* MgAu<sub>2</sub>F<sub>8</sub> (C2/m): BEEF-vdW volume 15.4 Å³/atom; vs measured: MgAu2F8 (P21/c): volume = 14.02 Å³/atom (diffraction)
* AlTeS (Cmcm), 4.5 GPa: HSE06 lowest optical phonon at the zone centre (negative if imaginary) -195.0 cm⁻¹
* LaAu2AgAl2 (P-3m1), on the lattice of SrAu2AgAl2: AM05 density of states within about 0.2 eV of the Fermi level 0.522 states/eV per atom
* double perovskite NaLa<sub>2</sub>TaO<sub>6</sub>, +2.25% shear, axes [010] and [100]: PBEsol lowest optical phonon at the zone centre (negative if imaginary) 57.15 cm⁻¹
* Ca<sub>3</sub>GeO<sub>5</sub> (P-43m): r²SCAN volume 14.3 Å³/atom
* ScZn<sub>2</sub>Ga (P4/mmm): PBEsol volume 16.1 Å³/atom
* AuMg4 (I4/mmm): AM05 volume 19.9 Å³/atom
* MoCo<sub>2</sub>Au<sub>2</sub> (P-3m1): PBEsol theoretical band gap 0.00 eV
* HfSnO<sub>4</sub> (Pmn2<sub>1</sub>): r2SCAN-L volume 10.3 Å³/atom
* MgPb<sub>3</sub>Se<sub>3</sub>Te (R3m): r²SCAN volume 32.2 Å³/atom
* Mo<sub>3</sub>AlGa<sub>2</sub>Sb<sub>3</sub> (Fmm2): r²SCAN lattice constant a 4.891 Å, lattice constant b 14.68 Å, lattice constant c 8.602 Å, density 8.816 g/cm³, mean distance to the nearest neighbour 2.770 Å, shortest distance from Sb to its first shell of neighbours 2.755 Å
* MoNb3C2N2 (P3m1): PBEsol phonon-limited resistivity at 300 K 26.2 μΩ cm
* CaAuAgGe<sub>2</sub> (I-4m2): HISS+SOC volume 20.2 Å³/atom
* NaSrHgBi (F-43m): LDA theoretical band gap 0.32 eV
* LaScPt<sub>2</sub>Zn (I-4m2), +3% biaxial strain parallel to (001): PBEsol (remark: without LO-TO splitting) highest zone-center phonon frequency 244 cm-1
* ScSb<sub>3</sub>STe<sub>5</sub> (R3m): r2SCAN+rVV10 mean electron effective mass 0.21 m_e
* NbRu<sub>7</sub> (P-6m2): PBEsol elastic constant C33 607.6 GPa, elastic constant C44 96.06 GPa, Poisson's ratio (Hill average) 0.307, longitudinal speed of sound in a polycrystal 6.429 km/s, transverse speed of sound in a polycrystal 3.391 km/s, elastic Debye temperature 470.3 K
* Hf<sub>2</sub>ZrS<sub>6</sub> (Cm), under uniaxial strain of +1% in the [100] direction: SOGGA volume 21.5 Å³/atom
* TiPtAl<sub>2</sub> (Fm-3m): PBEsol elastic Debye temperature 361.3 K
* LiTlS<sub>2</sub> (P-4m2): r²SCAN density 4.851 g/cm³, mean distance to the nearest neighbour 2.453 Å, lattice constant a 4.063 Å, lattice constant c 5.712 Å, mean distance from the Tl site to its 4 nearest neighbours 2.548 Å
* Mg5CdS6 (C2/m): r²SCAN (remark: without LO-TO splitting) highest zone-center phonon frequency 338 cm-1
* Cs4Na2Li2TeSe3 (Fmm2): HSE06 theoretical band gap 3.07 eV
* 312 MAX phase Ti<sub>3</sub>C<sub>2</sub>Ge, -1.6% biaxial strain parallel to (0001): PBEsol resistivity from phonons at 300 K (in the basal plane) 13.68 μΩ cm, resistivity from phonons at 300 K (along c) 19.28 μΩ cm, electron-phonon coupling constant λ 0.245, electrons' mean free path at 300 K 11.36 nm; vs measured: unstrained Ti3C2Ge (MAX phase, P63/mmc): resistivity = 28 μΩ cm (300 K, residual resistivity ratio 5.6); unstrained Ti3C2Ge (P63/mmc): resistivity = 28.6 μΩ cm (ceramic)
* zirconium diselenide (R-3m), at the lattice parameters of ZrS<sub>2</sub>: r2SCAN+D3(BJ) density of states within about 0.2 eV of the Fermi level 0.053 states/eV per atom
* Cd3NCl2I (Pm): r2SCAN+rVV10 (remark: doubtful) hole mass (harmonic mean over directions) 0.457 m_e
* CsKRb<sub>2</sub>Mg<sub>4</sub>Sb<sub>4</sub> (I4mm): PBEsol+D3(BJ) volume 31.5 Å³/atom
* YZn3Co2 (Cmmm): r²SCAN formation energy -0.21 eV/atom
* Ir2NiCuAl4 (Cmmm): PBEsol lowest optical phonon at the zone centre (negative if imaginary) 83.58 cm⁻¹, electron-phonon coupling constant λ 0.252, electrons' mean free path at 300 K 19.45 nm
* KCaP (P4/nmm): PBEsol volume 26.3 Å³/atom
* Au<sub>2</sub>Cu<sub>2</sub>SnSb (I4mm): SevenNet-l3i5 (machine-learned potential) (remark: without LO-TO splitting) highest zone-center phonon frequency 152 cm-1
* MnAl5 (P-62m), +1.5% biaxial strain in the (0001) plane: r²SCAN volume 14.4 Å³/atom
* ZrTiTe<sub>4</sub> (P2/m), under uniaxial strain of -3% in the [001] direction: HSE06+D3(BJ) volume 25.6 Å³/atom